DFT results

Calculations on the (10-10) surface of Ca3IrIn3Ge2 (space group P-62m) (6.3 Å film) with r2SCAN+SOC yield a calculated electronic band gap of 0.00 eV.
Calculations on a sheet of CdSn$_{2}$S$_{3}$ (cadmium tin sulfide) (space group Imm2) (2 layers) with HSE06 yield a calculated electronic band gap of 1.10 eV.
Calculations on the (11-20) surface of La2Rh (space group R-3m) (6.4 Å film) with r2SCAN+SOC yield a work function φ of 2.80 eV.
With PBEsol+DMFT, we obtain for Na$_{2}$NiSnO$_{4}$ (sodium nickel tin oxide) (space group P2/m) a highest long-lived on-site d-electron moment in the paramagnetic (PM) phase of 1.889 μ_B and an instantaneous d-shell moment (maximum over sites) of 1.919 μ_B.
With PBEsol, we obtain for the (001) facet of BiO$_{2}$ (bismuth oxide) (space group C2/c) (14.6 Å film) a work function φ of 6.39 eV.
With vdW-DF3-opt2, we obtain for SrMgGa4 (space group P-6m2) an electronic density of states near the Fermi level (within about 0.2 eV) of 0.288 states/eV per atom.
With SCAN, we obtain for a sheet of Ca2MnBr6 (space group C2/m) (1 layer) a net magnetic moment μ of 0.56 μ_B/atom.
Calculations on the (010) facet of Ge1 Se6 Sn5 (space group C2/m) (12.5 Å film) with PBEsol yield a CBM depth below vacuum of 4.05 eV.
Calculations on the (100) facet of CaFeNiSi$_{2}$ (calcium iron nickel silicide) (space group I$\bar{4}$m2) (11.6 Å film) with r2SCAN (remark: doubtful) yield a specific surface energy of 1.53 J m⁻².
Calculations on Se1 Si1 Y2 (space group R$\bar{3}$m) with r2SCAN yield an E$_{f}$ of -1.53 eV atom⁻¹.
Calculations on MnFe$_{2}$F$_{8}$ (manganese iron fluoride) (space group I$\bar{4}$2m) with WC (remark: not the ground state) yield a maximum site-projected spin moment of 4.703 μ_B.
In experiments on CuInS2 (I-42d), the volume is 21.22 Å³/atom (diffraction). Calculations on CuInS$_{2}$ (copper indium sulfide) (space group R3m) with r2SCAN yield a mean atomic volume of 21.2 Å3/atom.